formula, space group, case, experiment, functional, remark, result
LaV2B2, "I4/mmm, No. 139", -, -, OFR2, -, average volume per atom 15.2 Å³ per atom
RbIrAsO6, "P312, No. 149", -, -, HSE06, -, largest local magnetic moment (spin contribution) 1.515 μB
C4H6O2, "P2_1/c, No. 14", at 3 GPa, "C4H6O2 (P21/c) at ambient pressure: volume = 8.96 Å³/atom (180 K, diffraction)", PET-OMat-S+D3(BJ) (machine-learned potential), -, average volume per atom 7.4 Å³ per atom
MnPtCoAl, F-43m, -, -, r2SCAN, -, elastic-constant Debye temperature TD 406.6 K
Ga7AlTeSe7, P3m1, -1% uniaxial strain along [1-100], -, r²SCAN+D3(BJ), -, ΔE vs. the undeformed cell 0.780 meV atom⁻¹; uniaxial stress σ (positive in tension) -0.945 GPa
SiCl2F3I, "Cmce, No. 64", at 0.5 GPa, -, HSE12s+SOC, -, computed band gap Eg 3.46 eV
ScZr8, "P6/mmm, No. 191", -, -, HSE06, doubtful: it includes the strain energy of another functional's geometry, ΔEf -0.03 eV per atom
C5H7N11O6, "P-1, No. 2", at 2 GPa, -, r²SCAN+D3(BJ), -, distance from O to its farthest first-shell neighbor 1.260 Å; (V − V0)/V0 -8.889 %